Al6SO2Se6 (space group Imm2) by r²SCAN -> cell volume per atom 23.5 Å³ per atom
Zr2MoSi2 (space group P4/mbm) by r2SCAN+SOC -> cell volume per atom 17.1 Å³ per atom
V3Se4 (space group C2/m) by MACE-MPA-0 (machine-learned potential) -> cell volume per atom 18.4 Å³ per atom; vs experiment: volume = 18.24 Å³/atom (diffraction)
Pd2Au3Sn2 (space group C2/m) by PET-OMat-S (machine-learned potential) -> cell volume per atom 18.7 Å³ per atom
Ba5ZnIn2 (space group Pbam) by SevenNet-0 (machine-learned potential) -> cell volume per atom 42.4 Å³ per atom
Zr2CoNi (space group P21/m) by r²SCAN -> cell volume per atom 16.3 Å³ per atom
V6TeSe3 (space group Amm2) by r2SCAN+D3(BJ) -> cell volume per atom 17.0 Å³ per atom
Si2OSe3 (space group C2/m) by HSE06+D3 -> cell volume per atom 26.0 Å³ per atom